Simulation summary

| formula | symmetry | system | functional | cell volume per atom [A^3/atom] | experimental value |
|---|---|---|---|---|---|
| HfSnO4 | I41/a | at 4 GPa | r2SCAN meta-GGA | 11.0 | - |
| trigonal Pb2SnNb3O9 | P-3m1 | under biaxial strain of -1.6% in the (0001) plane | DFT (PBEsol) | 13.1 | - |
| hexagonal-diamond Ge | P63/mmc | +2.4% biaxial strain in the (0001) plane | GFN1-xTB (tight binding) | 25.2 | unstrained Ge (Fd-3m): volume 22.64 Å³/atom (298 K, diffraction) |
| SbCrN | P4/nmm | - | MACE-MPA-0 (machine-learned potential) | 15.7 | - |
| monoclinic Zr2TiPtSi4 | Pm | under biaxial strain of +2% in the (001) plane | r2SCAN meta-GGA | 17.0 | - |
| trigonal Ba2SrZr2SnO9 | P3m1 | under biaxial strain of +2% in the (0001) plane | DFT (PBE) | 15.2 | - |
| orthorhombic Fe3Pt2Ni7 | Pmmm | - | DFT (PBE) | 12.0 | - |
| hexagonal TaAsBr | P-6m2 | - | DFT-LDA | 20.0 | - |